Calculations on BeHg2Mg2Te5 [R3m, #160] with PET-OMAD-S (machine-learned potential) (remark: without LO-TO splitting) yield a highest phonon wavenumber at q = 0 (without LO–TO splitting) of 460 cm^-1.
Calculations on AuC6 [P6/mmm, #191] with DFT-PBEsol (remark: without LO-TO splitting) yield a highest phonon wavenumber at q = 0 (without LO–TO splitting) of 1586 cm^-1.
Calculations on B2 NiAl [Pm-3m] (-0.8% biaxial strain in the (111) plane) with EAM (force field) (remark: without LO-TO splitting) yield a highest phonon wavenumber at q = 0 (without LO–TO splitting) of 335 cm^-1.
As measured, TiO2 (I41/amd) has a highest zone-centre phonon of 639 cm⁻¹ (anatase, powder, Raman). With SevenNet-0 (machine-learned potential), we obtain for anatase TiO2 [I41/amd, #141] (remark: without LO-TO splitting) a highest phonon wavenumber at q = 0 (without LO–TO splitting) of 546 cm^-1.
Calculations on CuPt-ordered In2PAs [R3m, #160] with PET-OMAD-S+D3(BJ) (machine-learned potential) (remark: without LO-TO splitting) yield a highest phonon wavenumber at q = 0 (without LO–TO splitting) of 317 cm^-1.
Experimentally, unstrained Ge (4-layer polytype, P63/mmc) has a highest zone-centre phonon of 299 cm⁻¹ (powder, Raman). With DFT (LDA), we obtain for lonsdaleite Ge ((10-10) plane strained biaxially by -0.8%) (remark: doubtful: the k-mesh, or the interpolation on it, may be too coarse; without LO-TO splitting) a highest phonon wavenumber at q = 0 (without LO–TO splitting) of 303 cm^-1.
With DFT-PBEsol, we obtain for PbCd2S2Se [P3m1, #156] (remark: without LO-TO splitting) a highest phonon wavenumber at q = 0 (without LO–TO splitting) of 258 cm^-1.
With SevenNet-0 (machine-learned potential), we obtain for Si3C [P-4m2] (remark: doubtful: it relaxed to a cell whose proportions differ from the given one's by over 8%; without LO-TO splitting) a highest phonon wavenumber at q = 0 (without LO–TO splitting) of 613 cm^-1.
Experimentally, GaP (zinc blende, F-43m) has a highest zone-centre phonon of 367 cm⁻¹ (Raman spectroscopy). With DFT-PBEsol, we obtain for 2H-GaP (remark: without LO-TO splitting) a highest phonon wavenumber at q = 0 (without LO–TO splitting) of 368 cm^-1.
Calculations on YIn2N3 [P-3m1, #164] with PET-MAD-S 1.6 (machine-learned potential) (remark: without LO-TO splitting) yield a highest phonon wavenumber at q = 0 (without LO–TO splitting) of 573 cm^-1.
With DFT-PBEsol, we obtain for SnSi3 [P-4m2, #115] (in the unit cell of Si3Ge) (remark: without LO-TO splitting) a highest phonon wavenumber at q = 0 (without LO–TO splitting) of 532 cm^-1.
Calculations on SnMgS2 [I4mm, #107] with PBE+D3(BJ) (remark: without LO-TO splitting) yield a highest phonon wavenumber at q = 0 (without LO–TO splitting) of 337 cm^-1.
With optB88-vdW, we obtain for AuIn2Sn2 [I4/mmm, #139] (remark: without LO-TO splitting) a highest phonon wavenumber at q = 0 (without LO–TO splitting) of 105 cm^-1.
Calculations on InAl3O6 [R3, #146] (in the unit cell of GaAl3O6) with DFT-PBEsol (remark: without LO-TO splitting) yield a highest phonon wavenumber at q = 0 (without LO–TO splitting) of 777 cm^-1.
Calculations on SrAl2TiO6 [P4/mmm, #123] with CHGNet 0.3.0 (machine-learned potential) (remark: without LO-TO splitting) yield a highest phonon wavenumber at q = 0 (without LO–TO splitting) of 907 cm^-1.
Calculations on Ag2CuAl [I-4m2, #119] with EAM (force field) (remark: without LO-TO splitting) yield a highest phonon wavenumber at q = 0 (without LO–TO splitting) of 249 cm^-1.